Calculated properties

formula; symmetry; functional; result; expt.
AuPd5Ge; P4/mmm; DFT (r2SCAN); "Pd 4d partial density of states at the Fermi level per eV per Pd atom 0.27; Au 5d partial density of states at the Fermi level per eV per Au atom 0.19; Ge 4s partial density of states at the Fermi level per eV per Ge atom 0.085; Ge 4p partial density of states at the Fermi level per eV per Ge atom 0.30"; -
BaSbO2I; Cmcm; r2SCAN+rVV10; "average atomic basin volume of barium from Bader analysis 25.3 Å^3; average atomic basin volume of antimony from Bader analysis 20.9 Å^3; average atomic basin volume of oxygen from Bader analysis 15.0 Å^3; average atomic basin volume of iodine from Bader analysis 44.5 Å^3"; -
GaTlTe2; I4/mcm; hybrid DFT (HSE06); "calculated lowest direct bandgap 0.90 eV; calculated E_g (with SOC) 0.70 eV; calculated lowest direct energy gap with spin–orbit effects 0.70 eV"; band gap = 0.84 eV (thermal gap from electrical transport)
C5H12CdCl3N; Cc; r2SCAN+rVV10; "average N Bader charge -1.11 e; average H Bader charge 0.14 e; average Cd Bader charge 1.20 e; average C Bader charge 0.06 e; average Cl Bader charge -0.67 e"; -